At the r2SCAN+rVV10 level, Sr₆Nb₂O₁₁ (#1) shows a bulk modulus of 90 GPa.

According to r2SCAN, LaTa₂O₆ (#12) has a bulk modulus of 141 GPa.

Measurements on Fe2AlB2 (Cmmm) find a bulk modulus of 162.4 GPa (298 K, mechanical resonance). According to r2SCAN, Fe₂AlB₂ (#141) has a bulk modulus of 233 GPa.

According to r2SCAN+rVV10, KTaSeS (#186) has a bulk modulus of 77 GPa.

According to r2SCAN, Cr2ZrC6Te4 (P-3m1) has a bulk modulus of 49 GPa.

At the r2SCAN level, Tl₁₅Sr₁₆AuBr₃₂Cl₁₆ (#3) shows a bulk modulus of 19 GPa.

According to r2SCAN, Ca2PbO4 (Pbam) has a bulk modulus of 118 GPa.

At the r2SCAN+rVV10 level, Y₅GaTe₄ (#166) shows a bulk modulus of 63 GPa.